PBE gives intermetallic TaRh₂ [Pnma, No. 62] a volume of 15.3 Å³ per atom.

r²SCAN+rVV10 gives intermetallic SrMg₅Bi₄ [P3̄m1, No. 164] a volume of 29.6 Å³ per atom.

r²SCAN+U gives Ba₃FeO₄ (barium iron oxide) [P6₃/m, No. 176] a volume of 19.6 Å³ per atom.

r2SCAN gives BaNH [Pnma] a volume of 17.8 Å³ per atom.

r2SCAN gives NdOSbZn [P4/nmm, No. 129] a volume of 20.8 Å³ per atom.

PBE gives ZrReSi (zirconium rhenium silicide) [P6̄2m, No. 189] a volume of 16.2 Å³ per atom.

r²SCAN+rVV10 gives Na₄Ag₃Cl₇ (sodium silver chloride) [R3̄m, No. 166] a volume of 21.2 Å³ per atom.

r2SCAN predicts that Ca₇Gd₂O₁₀ (calcium gadolinium oxide) [R3̄m, No. 166] has a volume of 14.6 Å³ per atom.

PBE gives BCs₃O₃ [Cmcm, No. 63] (spin polarisation off) a volume of 25.9 Å³ per atom.

r2SCAN predicts that intermetallic ScHfCuZn [P4/nmm, No. 129] has a volume of 17.5 Å³ per atom.

r2SCAN gives intermetallic Y₂Ni₂Pb [P4/mbm, No. 127] a volume of 20.3 Å³ per atom.

optB86b-vdW gives TlAgS [C2/m] a volume of 25.2 Å³ per atom.

r²SCAN+rVV10 predicts that Ag3PSe4 [I-42m] has a volume of 24.7 Å³ per atom.

r²SCAN+rVV10 gives SnTe2S6 [R-3] a volume of 26.4 Å³ per atom.

r²SCAN+rVV10 gives Cs₂AgBiF₆ (cesium silver bismuth fluoride) [Fm3̄m, No. 225] a volume of 20.0 Å³ per atom.

r2SCAN predicts that Ag₂PdBr₆ (silver palladium bromide) [Fddd, No. 70] has a volume of 27.2 Å³ per atom.

HSE06 gives BaGaH₄ (barium gallium hydride) [C2/m, No. 12] a volume of 15.3 Å³ per atom.

r2SCAN gives Cs₅BiO₅ (cesium bismuth oxide) [P1, No. 1] a volume of 25.9 Å³ per atom.

r²SCANh predicts that KV₂O₄ (potassium vanadium oxide) [Pmmn, No. 59] has a volume of 13.4 Å³ per atom.

PBE predicts that BI₃Li₄O₂ [P2₁, No. 4] has a volume of 27.0 Å³ per atom.

PBEsol gives antiperovskite CInTi₃ a volume of 14.8 Å³ per atom.

r2SCAN predicts that CsI₄KTe [P1̄, No. 2] has a volume of 50.9 Å³ per atom.

r2SCAN gives Li₂SrThO₄ (lithium strontium thorium oxide) [Pmc2₁, No. 26] a volume of 14.5 Å³ per atom.

PBE predicts that O₄SiTh [I4₁/a, No. 88] has a volume of 12.2 Å³ per atom. In the lab, O4SiTh (I41/amd) shows a volume of 13.43 Å³/atom (diffraction).

r2SCAN predicts that Rb5FeO4 [Pmn21] has a volume of 22.2 Å³ per atom.

r2SCAN predicts that intermetallic Rb₄Au₇Sn₂ [R3̄m, No. 166] has a volume of 30.4 Å³ per atom. As measured, it has a volume of 29.88 Å³/atom (diffraction).

r²SCAN0 gives layered perovskite F₄K₂Zn a volume of 15.0 Å³ per atom. Experiment gives it a volume of 15.42 Å³/atom (diffraction).

PBE gives C15b Laves phase CaMgNi₄ a volume of 14.4 Å³ per atom.

r2SCAN gives ThNb4C4 [I4/m] a volume of 14.0 Å³ per atom.

r²SCAN+D4 gives SbCCl9 [R3] a volume of 29.5 Å³ per atom.

r2SCAN predicts that Cs₂Sr₈S₉ (cesium strontium sulfide) [R3̄m, No. 166] has a volume of 30.3 Å³ per atom.

r²SCANh predicts that Na₃Ba₂NbN₄ (sodium barium niobium nitride) [C2/c, No. 15] has a volume of 17.6 Å³ per atom.